First-principles data

Within GGA-PBEsol, tetragonal ordered Cs$_{0.5}$Rb$_{0.5}$Cl (No. 123) is found to have a lowest zone-centre optic mode frequency (negative when imaginary) of 33.72 cm-1, an average electronic part of the relative permittivity of 2.454, a mean long-wavelength refractive index of 1.567 and a birefringence Δn (n$_{e}$ − n$_{o}$) of 0.000.
Within non-SCC DFTB (tight binding), 2H-SiC (No. 186) is found to have a volume per atom of 11 Å3/atom. As measured, it has a volume of 10.34 Å³/atom (diffraction).
Within GGA-PBEsol, the (11-20) surface of MoP (P-6m2) (9.7 Å film) (remark: doubtful: it includes the strain energy of another functional's geometry) is found to have a surface energy σ of 2.7 J m⁻².
monoclinic GeSi$_{2}$N$_{4}$(010) (No. 11) (7.4 Å thick) was studied in HSE03, where its computed direct band gap equals 1.949 eV.
Within GGA-PBEsol, monoclinic ordered Sc$_{0.6}$Al$_{0.4}$N(100) (No. 12) (4.4 Å thick) is found to have an E$_{vac}$ − E$_{F}$ of 5.0 eV.
hexagonal NbAl(11$\bar{2}$0) (No. 187) (10.3 Å thick) was studied in GGA-PBE, where its surface energy σ equals 1.8 J m⁻².
Within GGA-PBEsol, a (10$\bar{1}$0)-oriented film of BN (approximately 9 Å thick, with Al on the outermost B sites) is found to have a DOS within ~0.2 eV of E$_{F}$ of 0.134 states/eV per atom.
The (10-10) surface of MoB2 (P63/mmc) (10.1 Å film) was studied in DFT-LDA, where its E$_{vac}$ − E$_{F}$ equals 4.9 eV.
monoclinic ordered Mg$_{0.5}$Zn$_{0.5}$O(010) (No. 12) (7.6 Å thick) was studied in GGA-PBE, where its E$_{vac}$ − E$_{CBM}$ equals 4.0 eV.
GaAlSb2 (R3m) was studied in PBEsol+D3 (remark: doubtful: it includes the strain energy of another functional's geometry), where its formation energy equals -0.1 eV/atom.
Within GGA-PBE, the (110) face of white tin (Sn) (6.3 Å thick) is found to have a surface energy σ of 0.6 J m⁻². When Sn (I41/amd) is measured, the mean surface energy is 0.68 J/m² (polycrystal).
The (010) surface of CaSc2ZrO6 (P21/c) (10.3 Å film) was studied in GGA-PBE, where its computed direct band gap equals 3.139 eV.